## epsilon-FeSi (P2₁3), (111) plane strained biaxially by +1%, remaining dimensions unchanged
hybrid DFT (HSE06) results
remark: doubtful: the k-points may have missed a band edge, or a crossing of bands
computed lowest direct band-gap energy E_dir: 1.460 eV
experiment: unstrained FeSi (P213): smallest direct gap = 0.08 eV (single crystal, 4.2 K, infrared reflectivity and THz spectroscopy)